Calculated properties

Experiment gives PbSe0.5Te0.5 (alloy, Fm-3m) a band gap of 0.3 eV (300 K, optical gap). We ran MS2 on Pb2SeTe (R-3m) and found that its calculated smallest direct gap is 0.419 eV.
In the lab, GaN (P63mc) shows a band gap of 3.4 eV (wurtzite, optical). We ran GW (G0W0 from PBEsol) on GaN (gallium(III) nitride) and found that its calculated smallest direct gap is 2.767 eV.